Simulation summary

hybrid DFT (HSE06) predicts that corundum-type Mg4Nb2O9 has a computed direct gap E_g^dir of 5.38 eV and a volumetric mass density of 4.41 g/cc.

DFT (r2SCAN) predicts that DyS2 (dysprosium disulfide) (space group P4/nmm, tetragonal) has an optical transmission window width above the lowest-energy plasmon of 0.00 eV, a hyperbolic bandwidth of 1.98 eV, a metric chroma (C*) of 45, a lightness L* of 72, an a* value of 7 and a b* color value (+ yellow, − blue) of 45.

a learned potential, at 300 K with vibrations, on a structure that the potential relaxed and DFT didn't predicts that LaRu6Pd2Ga8 (space group I4/mmm, tetragonal) has a volume at room temperature from a machine-learned potential including vibrational effects of 15.41 Å3/atom.

isotropic Eliashberg theory in PBEsol gives ThCr2Si2-type LaIr2Si2 a superconducting critical temperature T_c from the isotropic Eliashberg equations of 0.1 K. In the lab, LaIr2Si2 (P4/nmm) shows a superconducting temperature of 1.24 K (by heat capacity, on a polycrystal).

strained cells' stresses (r2SCAN+rVV10) gives YMgCBr (space group P-3m1) (temperature: 300, bands: hse06, carriers: electrons, doping: 19) a longitudinal modulus used as AMSET input of 85 GPa.

r2SCAN+rVV10, averaged at 300 K gives Cs2Se (dicesium selenide) (space group Pnma, orthorhombic) an avg. m_h* of 2.34 mₑ.

DFT (r2SCAN) gives LiPbAs (space group P6_3mc, hexagonal) a m_h* along the heaviest direction of 1.70 mₑ, a DOS effective mass m_d* for holes of 2.00 mₑ, a separation ΔE between the top valence band and the next lower band at the hole band edge of 0.70 eV, a minimum splitting between the top two valence bands near the VBM of 0.37 eV and a hole Fermi surface complexity factor of 9.0.

DFT (r2SCAN) predicts that CaAg2(CN)4 (space group P2/m, monoclinic) has a static relative permittivity of 5.3.

HSE06+D3 predicts that PdBr2F (space group Immm, orthorhombic) has a ΔE_f of -0.56 eV per atom.

PBEsol, harmonic gives TaH2 (tantalum dihydride) (space group P6_3mc, hexagonal) a lowest Γ-point optical phonon frequency (PBEsol, negative if imaginary) of 121 1/cm, a highest zone-centre vibrational frequency in PBEsol neglecting LO–TO splitting of 1532 1/cm, a minimum phonon wavenumber over wave vectors that double the unit cell (DFT-PBEsol, negative when imaginary) of 81 1/cm, a largest imaginary phonon frequency from PBEsol (shown as negative, 0 if none) of 0 1/cm, a highest phonon frequency calculated with PBEsol of 1560 1/cm and an average phonon wavenumber in GGA-PBEsol of 871 1/cm.

DFT (r2SCAN) predicts that Ta3O7F (space group P2/c) has an electronic part of the relative permittivity (ε_el) of 5.02.

rev-vdW-DF2 gives Sr2AuN (space group Cmcm, orthorhombic) a cell volume per atom of 23.2 Å3/atom. As measured, it has a volume of 23.61 Å³/atom (diffraction).